{"formula": "NbVRu3Pb2", "sg": "R3m", "case": "on the lattice of NbVRu3Ge2", "xc": "TPSS", "theoretical band gap [eV]": 0.00}
{"formula": "WGaLaO6", "sg": "P312, #149", "xc": "GW (G0W0 from r²SCAN)", "theoretical band gap [eV]": 4.45}
{"formula": "anatase (TiO2)", "xc": "PBE0", "theoretical band gap [eV]": 4.44, "observed": "band gap = 3.14 eV (anatase, powder, single-beam photoacoustic spectroscopy)"}
{"formula": "GaSH", "sg": "Amm2, #38", "xc": "SCAN+rVV10", "theoretical band gap [eV]": 2.28}
{"formula": "CdGePSb", "sg": "C2, #5", "xc": "PBE0", "theoretical band gap [eV]": 1.20}
{"formula": "C2H6N10O2", "sg": "P-1, #2", "case": "biaxially strained by -1% in the (001) plane", "xc": "r²SCAN+D3(BJ)", "theoretical band gap [eV]": 3.54}
{"formula": "chalcopyrite CdSiP2", "case": "biaxially strained by +0.75% in the (001) plane", "xc": "HSE06 hybrid DFT", "theoretical band gap [eV]": 1.94, "observed": "unstrained CdSiP2 (I-42d): band gap = 2.2 eV"}
{"formula": "LaMg6Ca", "sg": "P-6m2, #187", "xc": "HISS", "theoretical band gap [eV]": 0.00}
{"formula": "Ag2PtMg3", "sg": "P4/mmm, #123", "xc": "HSE06 hybrid DFT", "theoretical band gap [eV]": 0.00}
{"formula": "VZrMoTe6", "sg": "Cm, #8", "xc": "PBEsol+DMFT", "theoretical band gap [eV]": 0.00}
{"formula": "Ba2ZnMoO6", "sg": "Fm-3m", "xc": "HSE06 hybrid DFT", "theoretical band gap [eV]": 3.74}
{"formula": "Bi2Se", "sg": "P-3m1, #164", "xc": "HSE03", "theoretical band gap [eV]": 0.00}